According to LDA, a neutral Cu interstitial in Ge3Si7 (Cm) (30-atom cell) has a largest shift of a host atom of 0.074 Å.

According to GLLB-SC, ordered MoSe$_{1.5}$Te$_{0.5}$ (Cm) has a calculated smallest direct gap of 1.418 eV. When MoSe1.5Te0.5 (alloy, P63/mmc) is measured, the optical gap is 1.42 eV (1 layer, photoluminescence peak).

At the PBEsol level, a (010) slab of clinosafflorite (CoAs$_{2}$) (5.8 Å film) shows a calculated smallest direct gap of 0.354 eV. Experiment gives bulk CoAs2 (P21/c) a band gap of 0.35 eV (thermal gap, approximate).

According to vdW-DF-cx, a (010) slab of CoFe$_{2}$Mn$_{2}$ (Cm) (4.8 Å film) (remark: doubtful) has a density of states within about 0.2 eV of the Fermi level of 1.346 states/eV per atom, a spin polarisation near the Fermi level of -5.45 % and a largest spin moment on one atom of 3.082 μB.

At the PW91 level, Sc$_{2}$YN$_{3}$ (P$\bar{3}$m1) shows a density of states within about 0.2 eV of the Fermi level of 0.023 states/eV per atom.

According to PBE, Pb$_{2}$Si$_{3}$C$_{5}$ (C2) has a volume of 13 Å³/atom.

At the optB86b-vdW level, a (001) slab of NiCoSi$_{2}$ (P2$_{1}$) (17.9 Å film) shows a density of states within about 0.2 eV of the Fermi level of 0.480 states/eV per atom.

At the GFN1-xTB (tight binding) level, SnSi$_{5}$ (P3m1) shows a volume of 23 Å³/atom.

According to PET-OMAD-S (machine-learned potential), a (001) slab of IrNbGe (Pnma) (14.9 Å film) has a surface energy of 2.5 J/m2.

At the PBEsol level, Ti2NbN3 (Immm) shows a formation energy of -1.7 eV/atom.

At the r2SCAN+rVV10 level, Sn incorporated on the Al sublattice (Sn$_{Al}$) (site 3 of 4) in ordered AlTe$_{0.25}$Se$_{0.25}$S$_{0.5}$ (P3m1) (1 in 16) (remark: doubtful) shows a substitution energy of 1.3 eV.

According to r2SCAN, ordered W$_{0.5}$Mo$_{0.5}$STe (Cm) (remark: doubtful) has a mean electron effective mass of 0.56 m_e.

At the PBE level, the (11-20) surface of Ru3Cu (P-6m2) (5.4 Å film) shows a surface energy of 2.8 J/m2.

At the LDA level, the (11-20) surface of Nb2CO (P-6m2) (9.0 Å film) (remark: doubtful: it includes the strain energy of another functional's geometry) shows a surface energy of 3.0 J/m2.

According to LDA, Cd incorporated on the Zn sublattice (Cd$_{Zn}$) (site 1 of 4) in ordered Hg$_{0.5}$Zn$_{0.5}$S$_{0.75}$Se$_{0.25}$ (P3m1) (1 in 12) (remark: doubtful: it includes the strain energy of another functional's geometry) has a substitution energy of 0.2 eV.

According to r2SCAN, a two-dimensional (2D) nanosheet of CrSBr (Pmmn) (2 layers) has a largest spin moment on one atom of 3.051 μB.

According to LDA, a (111) slab of cuprite Cu$_{2}$O (7.3 Å film) has an electron affinity of 4.6 eV. Experiment gives Cu2O (cuprite, Pn-3m) an electron affinity of 3.1 eV (300 K, approximate value).

According to PET-OMat-S (machine-learned potential), a (111) slab of vacancy-ordered double perovskite SnCs$_{2}$I$_{6}$ (7.0 Å film) has a surface energy of 0.0 J/m2.

At the PBE level, WMo7N8 (P-6m2) shows a density of states within about 0.4 eV of the Fermi level of 0.394 states/eV per atom.

At the AM05 level, Al$_{4}$NiRu (R$\bar{3}$m) shows a density of states within about 0.4 eV of the Fermi level of 0.492 states/eV per atom.

According to PBEsol, RuFe$_{3}$ (Imm2) has a formation energy of 0.0 eV/atom.

At the TPSS level, Al$_{4}$P$_{2}$NAs (Pm) (remark: doubtful: it includes the strain energy of another functional's geometry) shows an energy of mixing from Al4P3As and Al4N3As in the Amm2 structure of 113.6 meV/atom.

At the PBEsol level, a (100) slab of TiWSi$_{2}$ (Imm2) (6.2 Å film) shows a mean distance to the nearest neighbour of 2.494 Å, a distance between the film's outermost nuclei of 4.525 Å and a shortest distance between two atoms of 2.459 Å.

According to r2SCAN, GaAlAs2 (P3m1) has a lattice constant a of 3.999 Å and a lattice constant c of 19.77 Å.

At the SevenNet-l3i5 (machine-learned potential) level, a neutral missing O atom (v$_{O}$) (site 6 of 6) in ordered Hf$_{0.75}$Zr$_{0.25}$O$_{2}$ (Pmm2) (24-atom cell, from the pure elements) shows a formation energy of 6.3 eV.

At the LDA (VWN) level, a two-dimensional (2D) nanosheet of VS$_{2}$ (P$\bar{3}$m1) (4 layers) shows a density of states within about 0.2 eV of the Fermi level of 0.675 states/eV per atom.

According to PBE+D3(BJ), C substituting for N (site 6 of 8) in GeSi2N4 (Pm) (1 in 16) has a net spin moment of the cell of 1 μB and a largest spin moment on one atom of 0.225 μB.

At the HSEsol level, a (001) slab of rock salt MgTe (17.9 Å film) shows an ionization energy of 5.4 eV.

At the r2SCAN level, a neutral missing Te atom (v$_{Te}$) in a sheet of WSeTe (36-atom cell) (remark: doubtful) shows an ionization energy of 5.5 eV.

At the r2SCAN+D3(BJ) level, a neutral Pb-on-Sn antisite (Pb$_{Sn}$) in SnPbO$_{3}$ (Cmcm) (30-atom cell) shows a calculated widest gap near the Fermi level of 2.059 eV and a calculated gap between filled and empty levels of 2.059 eV. In experiments on undoped SnPbO3 (Fd-3m), the band gap is 2.8 eV (powder, UV-vis diffuse reflectance).

At the PBE+D3(BJ) level, Br incorporated on the S sublattice (Br$_{S}$) in ordered GaSe$_{0.75}$S$_{0.25}$ (P3m1) (1 in 4) (remark: doubtful: the moment doesn't fit the electron count, so bands are partly filled on this k-mesh) shows a net spin moment of the cell of 0.556 μB and a largest spin moment on one atom of 0.029 μB.

According to PBEsol, the (100) surface of ZrO2 (P42/nmc) (5.4 Å film) has an ionization energy of 4.7 eV.